DFT results

CsK2Br3 [Immm]
functional: r²SCAN
volumetric mass density: 3.075 g/cc
average nearest-neighbor distance: 3.327 angstrom
lattice constant a: 4.804 angstrom
b-axis length: 6.942 angstrom
unit cell dimension c: 14.60 angstrom
smallest separation between any potassium atom and another atom: 3.272 angstrom

TlAlS₂ [I4/mcm]
functional: r²SCAN
volumetric mass density: 4.935 g/cc
average nearest-neighbor distance: 2.454 angstrom
lattice constant a: 8.135 angstrom
unit cell dimension c: 6.010 angstrom
Tl-site bond length averaged over the 6 nearest neighbours: 3.073 angstrom

Ru₃WO₈ [Immm]
functional: r²SCAN
volumetric mass density: 7.934 g/cc
average nearest-neighbor distance: 1.923 angstrom
lattice constant a: 5.820 angstrom
b-axis length: 6.584 angstrom
unit cell dimension c: 6.719 angstrom
mean interatomic distance between ruthenium and its 6 nearest neighbouring atoms: 2.001 angstrom

ZrSc₃Mo₆Cr₂ [R3m]
functional: r²SCAN
volumetric mass density: 7.253 g/cc
average nearest-neighbor distance: 2.765 angstrom
lattice constant a: 5.306 angstrom
unit cell dimension c: 25.52 angstrom
Sc-site bond length averaged over the 16 nearest neighbours: 3.126 angstrom

Mg₂ZnS₃ [Cc]
functional: HSE06
volumetric mass density: 2.672 g/cc
average nearest-neighbor distance: 2.388 angstrom
lattice constant a: 6.837 angstrom
b-axis length: 11.86 angstrom
unit cell dimension c: 6.830 angstrom
conventional unit cell angle β: 109.4 deg

MgZrO₃ [R3̄c]
functional: r²SCAN
volumetric mass density: 4.507 g/cc
average nearest-neighbor distance: 1.981 angstrom
lattice constant a: 5.404 angstrom
unit cell dimension c: 14.30 angstrom
Mg-site bond length averaged over the 3 nearest neighbours: 1.951 angstrom

SrPdIn [C2/m]
functional: r²SCAN
volumetric mass density: 6.629 g/cc
average nearest-neighbor distance: 2.913 angstrom
lattice constant a: 11.07 angstrom
b-axis length: 4.558 angstrom
unit cell dimension c: 7.640 angstrom
conventional unit cell angle β: 126.6 deg

KLi2As [R-3m]
functional: PBEsol
volumetric mass density: 2.285 g/cc
average nearest-neighbor distance: 2.712 angstrom
lattice constant a: 4.409 angstrom
unit cell dimension c: 16.56 angstrom
As-site bond length averaged over the 6 nearest neighbours: 2.572 angstrom

KBa2TaO5 [Immm]
functional: r²SCAN
volumetric mass density: 6.050 g/cc
average nearest-neighbor distance: 2.267 angstrom
lattice constant a: 4.039 angstrom
b-axis length: 6.430 angstrom
unit cell dimension c: 12.15 angstrom
K-site bond length averaged over the 10 nearest neighbours: 3.127 angstrom

SrLaAgAl [F-43m]
functional: r²SCAN
volumetric mass density: 5.167 g/cc
average nearest-neighbor distance: 3.354 angstrom
lattice constant a: 7.745 angstrom
Al-site bond length averaged over the 8 nearest neighbours: 3.354 angstrom

BaSr5SO3Te2 [Cm]
functional: HSE06
volumetric mass density: 4.806 g/cc
average nearest-neighbor distance: 2.701 angstrom
lattice constant a: 19.08 angstrom
b-axis length: 3.985 angstrom
unit cell dimension c: 8.279 angstrom
conventional unit cell angle β: 90.94 deg

W₃VC₂N₂ [R3̄m]
functional: r²SCAN
volumetric mass density: 13.70 g/cc
average nearest-neighbor distance: 2.127 angstrom
lattice constant a: 3.036 angstrom
unit cell dimension c: 29.80 angstrom
W-site bond length averaged over the 6 nearest neighbours: 2.170 angstrom

SnGeTe₃ [R3̄]
functional: rVV10
volumetric mass density: 5.796 g/cc
average nearest-neighbor distance: 2.848 angstrom
lattice constant a: 7.271 angstrom
Te-site bond length averaged over the 3 nearest neighbours: 2.963 angstrom

Fr₂NaGaCl₅F [I4mm]
functional: r²SCAN
volumetric mass density: 4.535 g/cc
average nearest-neighbor distance: 2.526 angstrom
lattice constant a: 7.437 angstrom
unit cell dimension c: 9.732 angstrom
avg. NN distance (F): 1.879 angstrom
avg. NN distance (Cl): 2.407 angstrom

Ga₂Al₂N₃Sb [C2]
functional: r²SCAN
volumetric mass density: 5.191 g/cc
average nearest-neighbor distance: 2.025 angstrom
lattice constant a: 10.45 angstrom
b-axis length: 4.964 angstrom
unit cell dimension c: 4.953 angstrom
conventional unit cell angle β: 117.2 deg

Mg₂SiS₄ [Fd3̄m]
functional: r²SCAN
volumetric mass density: 2.590 g/cc
average nearest-neighbor distance: 2.276 angstrom
lattice constant a: 10.17 angstrom
mean first-shell distance ⟨R⟩ for the S site: 2.160 angstrom

HfZrBr₅Cl [Cm]
functional: r2SCAN+D3(BJ)
volumetric mass density: 4.836 g/cc
average nearest-neighbor distance: 2.613 angstrom
lattice constant a: 6.665 angstrom
b-axis length: 11.73 angstrom
unit cell dimension c: 6.188 angstrom
conventional unit cell angle β: 90.37 deg

CsRb₂TlCl₄ [I4/mmm]
functional: r²SCAN
volumetric mass density: 3.630 g/cc
average nearest-neighbor distance: 3.272 angstrom
lattice constant a: 6.685 angstrom
unit cell dimension c: 13.31 angstrom
mean interatomic distance between rubidium and its 6 nearest neighbouring atoms: 3.340 angstrom
mean interatomic distance between cesium and its 6 nearest neighbouring atoms: 3.388 angstrom

P2Te3 [C2/m]
functional: r2SCAN+D3(BJ)
volumetric mass density: 5.379 g/cc
average nearest-neighbor distance: 2.566 angstrom
lattice constant a: 14.49 angstrom
b-axis length: 3.863 angstrom
unit cell dimension c: 9.817 angstrom
conventional unit cell angle β: 91.94 deg

K2Bi2O2SSe [P4mm]
functional: r2SCAN+D3(BJ)
volumetric mass density: 6.314 g/cc
average nearest-neighbor distance: 2.665 angstrom
lattice constant a: 4.123 angstrom
unit cell dimension c: 9.888 angstrom
K-site bond length averaged over the 8 nearest neighbours: 2.973 angstrom

AgSbSn [Amm2]
functional: r²SCAN
volumetric mass density: 7.899 g/cc
average nearest-neighbor distance: 3.058 angstrom
lattice constant a: 3.058 angstrom
b-axis length: 4.084 angstrom
unit cell dimension c: 11.73 angstrom
Sb-site bond length averaged over the 11 nearest neighbours: 3.307 angstrom

Nb4CuSn [I422]
functional: r²SCAN
volumetric mass density: 8.570 g/cc
average nearest-neighbor distance: 2.685 angstrom
lattice constant a: 6.410 angstrom
unit cell dimension c: 5.224 angstrom
Sn-site bond length averaged over the 10 nearest neighbours: 2.737 angstrom

CsRhF6 [R-3]
functional: r²SCAN
volumetric mass density: 4.170 g/cc
average nearest-neighbor distance: 2.023 angstrom
lattice constant a: 7.812 angstrom
unit cell dimension c: 7.907 angstrom
Cs-site bond length averaged over the 12 nearest neighbours: 3.182 angstrom
experiment: a = 7.81 Å (powder XRD)

HfTa₂VC₃ [R3m]
functional: r²SCAN
volumetric mass density: 12.29 g/cc
average nearest-neighbor distance: 2.170 angstrom
lattice constant a: 3.129 angstrom
unit cell dimension c: 30.00 angstrom
Hf-site bond length averaged over the 3 nearest neighbours: 2.206 angstrom

ordered Mg₀.₂₅Cd₀.₇₅Se [Pmm2]
functional: r²SCAN
volumetric mass density: 4.991 g/cc
average nearest-neighbor distance: 2.615 angstrom
lattice constant a: 4.309 angstrom
b-axis length: 8.609 angstrom
unit cell dimension c: 6.076 angstrom
Se-site bond length averaged over the 4 nearest neighbours: 2.636 angstrom

Ga₂Al₂BSb₅ [R3m]
functional: r²SCAN
volumetric mass density: 5.000 g/cc
average nearest-neighbor distance: 2.545 angstrom
lattice constant a: 4.235 angstrom
unit cell dimension c: 52.14 angstrom
mean first-shell distance ⟨R⟩ for the Sb site: 2.597 angstrom

YAl₃N₄ [I4̄2m]
functional: r²SCAN
volumetric mass density: 3.889 g/cc
average nearest-neighbor distance: 1.948 angstrom
lattice constant a: 4.676 angstrom
unit cell dimension c: 8.819 angstrom
Al-site bond length averaged over the 4 nearest neighbours: 1.923 angstrom

ordered TiGe₀.₅Si₁.₅ [Cm]
functional: r²SCAN
volumetric mass density: 4.839 g/cc
average nearest-neighbor distance: 2.648 angstrom
lattice constant a: 9.126 angstrom
b-axis length: 2.985 angstrom
unit cell dimension c: 6.868 angstrom
conventional unit cell angle β: 112.1 deg

LuSi₂NbO₈ [I4̄m2]
functional: r²SCAN
volumetric mass density: 5.752 g/cc
average nearest-neighbor distance: 1.712 angstrom
lattice constant a: 6.630 angstrom
unit cell dimension c: 5.938 angstrom
Lu-site bond length averaged over the 8 nearest neighbours: 2.260 angstrom

CuGa₃P₂S₂ [P4̄m2]
functional: HSE06
volumetric mass density: 4.202 g/cc
average nearest-neighbor distance: 2.336 angstrom
lattice constant a: 3.815 angstrom
unit cell dimension c: 10.83 angstrom
S-site bond length averaged over the 4 nearest neighbours: 2.327 angstrom

HfPdNiGa [F4̄3m]
functional: r²SCAN
volumetric mass density: 11.42 g/cc
average nearest-neighbor distance: 2.692 angstrom
lattice constant a: 6.218 angstrom
Ni-site bond length averaged over the 8 nearest neighbours: 2.692 angstrom

LiAg3O2 [Pn-3m]
functional: r²SCAN
volumetric mass density: 6.955 g/cc
average nearest-neighbor distance: 2.413 angstrom
lattice constant a: 5.573 angstrom
mean interatomic distance between lithium and its 4 nearest neighbouring atoms: 2.413 angstrom
mean interatomic distance between silver and its 4 nearest neighbouring atoms: 2.413 angstrom
experiment: LiAg3O2 (Ibam): density 7.04 g/cm³